At the DFT-PBEsol level, AgSi in Immm shows a volume of 17.1 Å³ per atom.

According to spline MEAM (force field), Si in C2/m (under biaxial strain of +1.5% in the (001) plane) has a volume of 20.8 Å³ per atom. Experimentally, unstrained Si (Fd-3m) has a volume of 20.02 Å³/atom (300 K, diffraction).

At the MACE-MPA-0 (machine-learned potential) level, TiWPtCu in Pmmm (remark: doubtful: it relaxed to a cell whose proportions differ from the given one's by over 8%) shows a volume of 14.6 Å³ per atom.

At the PET-OMat-S (machine-learned potential) level, Si3As4 in P63/m shows a volume of 25.5 Å³ per atom.